crystal	space group	system	method	result	measured
diarsenic pentaselenide (As$_{2}$Se$_{5}$)	C2/m	-	rev-vdW-DF2	cell parameter a 12.90 Å; unit cell dimension b 3.688 Å; mass per unit volume 5.130 g cm⁻³; ⟨d$_{NN}$⟩ 2.504 Å; β (conventional cell) 115.1 °	As2Se5 (amorphous, glass): density = 4.53 g/cm³
Zr$_{5}$S$_{4}$	I4/m	(001) biaxial strain, ε = -0.75%	r2SCAN	cell parameter a 10.12 Å; c 3.576 Å; mass per unit volume 5.294 g cm⁻³; ⟨d$_{NN}$⟩ 2.652 Å; shortest Zr–neighbor distance in the first coordination shell 2.645 Å; distance from zirconium to the furthest atom in its first coordination sphere 3.008 Å	-
Mn$_{2}$HgC	R$\bar{3}$m	parallel magnetic moments	PBEsol	cell parameter a 2.967 Å; c 19.24 Å; mass per unit volume 10.95 g cm⁻³; ⟨d$_{NN}$⟩ 2.179 Å	-
CoNiFeCu	Pmm2	(001) biaxial strain, ε = +1.5%	PBEsol	cell parameter a 2.496 Å; unit cell dimension b 8.165 Å; c 4.320 Å; mass per unit volume 8.941 g cm⁻³; ⟨d$_{NN}$⟩ 2.476 Å; shortest Cu–neighbor distance in the first coordination shell 2.471 Å	-
NbWGe$_{2}$Si$_{2}$	C2/m	-	r2SCAN	cell parameter a 8.765 Å; unit cell dimension b 3.297 Å; c 6.614 Å; mass per unit volume 8.950 g cm⁻³; ⟨d$_{NN}$⟩ 2.668 Å; β (conventional cell) 111.8 °	-
zirconium(IV) oxide (ZrO$_{2}$)	Pnma	-	PBEsol	cell parameter a 6.491 Å; unit cell dimension b 4.006 Å; c 9.678 Å; mass per unit volume 3.252 g cm⁻³; ⟨d$_{NN}$⟩ 1.992 Å; shortest O–neighbor distance in the first coordination shell 1.949 Å	ZrO2 (monoclinic, P21/c): density = 5.7 g/cm³ (given as specific gravity)
Sc$_{3}$GaO	Pm$\bar{3}$m	-	r2SCAN	cell parameter a 4.336 Å; mass per unit volume 4.492 g cm⁻³; ⟨d$_{NN}$⟩ 2.348 Å; shortest Ga–X distance (X any atom) 3.066 Å	-
SrCuSF	P4/nmm	-	HSE06	cell parameter a 3.963 Å; c 8.697 Å; mass per unit volume 4.918 g cm⁻³; ⟨d$_{NN}$⟩ 2.447 Å	a = 3.957, c = 8.66 Å (diffraction)
Cu₄Ge₂TeSSe₄	Cm	-1% biaxial strain in the (010) plane	HSE06	cell parameter a 6.812 Å; unit cell dimension b 11.92 Å; c 12.93 Å; mass per unit volume 5.535 g cm⁻³; ⟨d$_{NN}$⟩ 2.363 Å; shortest Te–neighbor distance in the first coordination shell 2.533 Å	-
SnSi7C2Ge6	R3m	-1.6% biaxial strain in the (0001) plane	r2SCAN	cell parameter a 3.724 Å; c 74.79 Å; mass per unit volume 4.298 g cm⁻³; ⟨d$_{NN}$⟩ 2.207 Å; shortest Ge–neighbor distance in the first coordination shell 2.322 Å; distance from germanium to the furthest atom in its first coordination sphere 2.638 Å	-
InGaTa2O8	Cm	-	HSE06	cell parameter a 12.93 Å; unit cell dimension b 3.840 Å; c 6.773 Å; mass per unit volume 6.987 g cm⁻³; ⟨d$_{NN}$⟩ 1.916 Å; β (conventional cell) 107.5 °	-
Mg$_{2}$Sc$_{6}$O	Fm$\bar{3}$m	pressure: 1.5 GPa	r2SCAN	cell parameter a 9.030 Å; mass per unit volume 3.016 g cm⁻³; ⟨d$_{NN}$⟩ 2.434 Å; shortest Mg–neighbor distance in the first coordination shell 3.193 Å; distance from magnesium to the furthest atom in its first coordination sphere 3.193 Å; ΔV/V -2.173 %	-
ordered Sn$_{1.25}$Si$_{0.75}$Pb	P3m1	(11$\bar{2}$0) biaxial strain, ε = +1.5%	r2SCAN	cell parameter a 4.548 Å; c 22.88 Å; mass per unit volume 6.181 g cm⁻³; ⟨d$_{NN}$⟩ 2.735 Å; shortest Pb–neighbor distance in the first coordination shell 2.742 Å; distance from lead to the furthest atom in its first coordination sphere 3.051 Å	-
Sr$_{2}$ScAuO$_{6}$	Fm$\bar{3}$m	pressure: 9 GPa	HSE06	cell parameter a 7.888 Å; mass per unit volume 6.944 g cm⁻³; ⟨d$_{NN}$⟩ 2.112 Å; shortest Sr–neighbor distance in the first coordination shell 2.789 Å; distance from strontium to the furthest atom in its first coordination sphere 2.789 Å; ΔV/V -4.910 %	-
FeCo$_{4}$Ni$_{8}$	C2/m	-	PBEsol	cell parameter a 7.790 Å; unit cell dimension b 3.457 Å; c 10.12 Å; mass per unit volume 9.303 g cm⁻³; ⟨d$_{NN}$⟩ 2.436 Å; β (conventional cell) 94.75 °	-
dicalcium ruthenate (Ca$_{2}$RuO$_{4}$)	Cmce	pressure: 8 GPa	r2SCAN	cell parameter a 12.39 Å; unit cell dimension b 5.191 Å; c 5.193 Å; mass per unit volume 4.876 g cm⁻³; ⟨d$_{NN}$⟩ 2.042 Å	-
C5H8O3S2	P21/c	-	HSE06+D3	cell parameter a 4.666 Å; unit cell dimension b 14.83 Å; c 11.85 Å; mass per unit volume 1.494 g cm⁻³; ⟨d$_{NN}$⟩ 1.189 Å; β (conventional cell) 102.3 °	a = 4.739, b = 14.784 Å (single crystal, 150 K, single-crystal X-ray diffraction, on the paper's own axes)
Pd$_{6}$NiBi	P4/mmm	ε_[001] = -2%, uniaxial	PBEsol	cell parameter a 4.011 Å; c 7.547 Å; mass per unit volume 12.39 g cm⁻³; ⟨d$_{NN}$⟩ 2.706 Å; shortest Pd–neighbor distance in the first coordination shell 2.662 Å; distance from palladium to the furthest atom in its first coordination sphere 2.849 Å	-
CuPt-ordered InAs$_{0.5}$Sb$_{0.5}$	-	pressure: 6 GPa	r2SCAN	cell parameter a 4.335 Å; c 21.30 Å; mass per unit volume 6.125 g cm⁻³; ⟨d$_{NN}$⟩ 2.615 Å; shortest In–neighbor distance in the first coordination shell 2.569 Å; distance from indium to the furthest atom in its first coordination sphere 2.743 Å	-
YFeIn	C2/m	-	PBEsol	cell parameter a 12.91 Å; unit cell dimension b 3.809 Å; c 5.102 Å; mass per unit volume 7.060 g cm⁻³; ⟨d$_{NN}$⟩ 2.508 Å; β (conventional cell) 103.3 °	-
Ti$_{2}$Ta$_{2}$CoAl$_{7}$	Imm2	-	PBEsol	cell parameter a 3.906 Å; unit cell dimension b 3.913 Å; c 23.73 Å; mass per unit volume 6.460 g cm⁻³; ⟨d$_{NN}$⟩ 2.689 Å; shortest Co–neighbor distance in the first coordination shell 2.582 Å	-
plutonium(III) oxyfluoride (PuOF)	P4/nmm	-	PBEsol	cell parameter a 3.911 Å; c 5.638 Å; mass per unit volume 10.74 g cm⁻³; ⟨d$_{NN}$⟩ 2.376 Å	a = 4.05, c = 5.72 Å (PbFCl type); PuOF (fcc, Fm-3m): density = 9.76 g/cm³
Ti2GaC MAX phase	P63/mmc	-1.5% biaxial strain in the (11-20) plane	r2SCAN	cell parameter a 3.042 Å; c 13.16 Å; mass per unit volume 5.527 g cm⁻³; ⟨d$_{NN}$⟩ 2.261 Å; shortest C–neighbor distance in the first coordination shell 2.088 Å; distance from carbon to the furthest atom in its first coordination sphere 2.109 Å	unstrained Ti2GaC (MAX phase, P63/mmc): a = 3.07, c = 13.52 Å
ZnPbTi$_{4}$N$_{2}$	P$\bar{6}$m2	(0001) biaxial strain, ε = +0.8%	r2SCAN	cell parameter a 3.124 Å; c 13.41 Å; mass per unit volume 7.208 g cm⁻³; ⟨d$_{NN}$⟩ 2.300 Å; shortest Ti–neighbor distance in the first coordination shell 2.093 Å; distance from titanium to the furthest atom in its first coordination sphere 2.102 Å	-